When RbK2BiSe3 (P213) is calculated with r²SCAN+rVV10, the enthalpy of formation is -1.14 eV atom⁻¹. In experiments on LiNbO3 (rhombohedral, R3c), the formation enthalpy is -1342 kJ/mol (powder, 298 K, oxide melt solution calorimetry with thermochemical cycle). We ran r2SCAN on LiNbO3 (R3m) and found that its enthalpy of formation is -2.69 eV atom⁻¹.